Simulation summary

spinel MgCr₂O₄ by r2SCAN -> atomic volume 10.3 A^3/atom; vs expt.: volume 10.33 Å³/atom (diffraction)